Benchmark for EuZrS3 (Pnma)

Volume. Calculations give 22.93 Å³/atom with r2SCAN and 23.55 Å³/atom with PBE+U. In the lab it is 22.28 Å³/atom (296 K, diffraction).

Band gap. Calculations give 0.00 eV with r2SCAN and 0.53 eV with HSE06. Measurements give 1.09 eV (optical gap, at an unstated temperature, by ultraviolet-visible-near-infrared spectroscopy).